Calculations on CoLiNbZr (space group #25) with PBE (remark: without LO-TO splitting) yield a maximum zone-center phonon frequency (no LO-TO splitting) of 491 cm⁻¹.
Calculations on O2Sn (space group #180) with PET-OMat-S (machine-learned potential) (remark: without LO-TO splitting) yield a maximum zone-center phonon frequency (no LO-TO splitting) of 860 cm⁻¹. Experimentally, O2Sn (rutile, P42/mnm) has a highest zone-centre phonon of 776 cm⁻¹ (B2g Raman).
With PBEsol, we obtain for Cd3MgS2Se2 (space group #156) (remark: without LO-TO splitting) a maximum zone-center phonon frequency (no LO-TO splitting) of 346 cm⁻¹.
Calculations on Cd5S2Te8Zn5 (space group #8) with MACE-MPA-0 (machine-learned potential) (remark: without LO-TO splitting) yield a maximum zone-center phonon frequency (no LO-TO splitting) of 253 cm⁻¹.
Calculations on Pt3NiGe2Si2 (space group Pm) with PET-OMat-S (machine-learned potential) (remark: without LO-TO splitting) yield a maximum zone-center phonon frequency (no LO-TO splitting) of 395 cm⁻¹.
With PET-OMAD-S (machine-learned potential), we obtain for BiGeS4Sb (space group #119) (remark: without LO-TO splitting) a maximum zone-center phonon frequency (no LO-TO splitting) of 229 cm⁻¹.
With GFN1-xTB (tight binding), we obtain for AsB (space group #42) (remark: without LO-TO splitting) a maximum zone-center phonon frequency (no LO-TO splitting) of 860 cm⁻¹. As measured, AsB (zinc blende, F-43m) has a highest zone-centre phonon of 698 cm⁻¹ (single crystal, 294 K, Raman spectroscopy).
With PBE+D3(BJ), we obtain for trigonal Se (space group #154) ((0001) in-plane biaxial strain of +0.8%) (remark: without LO-TO splitting) a maximum zone-center phonon frequency (no LO-TO splitting) of 204 cm⁻¹. Experiment gives unstrained Se (trigonal, P3121) a highest zone-centre phonon of 233 cm⁻¹ (vibrational spectroscopy).
With MACE-MPA-0 (machine-learned potential), we obtain for La3Ti2ScO9 (space group P4/mmm) (remark: without LO-TO splitting) a maximum zone-center phonon frequency (no LO-TO splitting) of 675 cm⁻¹.
Calculations on CdO4Zn3 (space group #38) with PBE (remark: without LO-TO splitting) yield a maximum zone-center phonon frequency (no LO-TO splitting) of 514 cm⁻¹.
Calculations on In2N3Y (space group #164) with PET-MAD-S 1.6 (machine-learned potential) (remark: without LO-TO splitting) yield a maximum zone-center phonon frequency (no LO-TO splitting) of 574 cm⁻¹.
Calculations on Cu2InO4Sc (space group #10) with SevenNet-0 (machine-learned potential) (remark: without LO-TO splitting) yield a maximum zone-center phonon frequency (no LO-TO splitting) of 664 cm⁻¹.
With r²SCAN+rVV10, we obtain for C2PbSi (space group #156) (remark: without LO-TO splitting) a maximum zone-center phonon frequency (no LO-TO splitting) of 812 cm⁻¹.
Calculations on AlGaNP (space group #156) with PBEsol (remark: without LO-TO splitting) yield a maximum zone-center phonon frequency (no LO-TO splitting) of 663 cm⁻¹.
With PBE+D3(BJ), we obtain for wurtzite InN (space group P63mc) (+1.5% biaxial strain in the (0001) plane) (remark: without LO-TO splitting) a maximum zone-center phonon frequency (no LO-TO splitting) of 528 cm⁻¹. Measurements on InN (F-43m) find a highest zone-centre phonon of 457 cm⁻¹ (film, Raman scattering).
With PBEsol, we obtain for Al2CaO6Zr (space group #123) (remark: without LO-TO splitting) a maximum zone-center phonon frequency (no LO-TO splitting) of 826 cm⁻¹.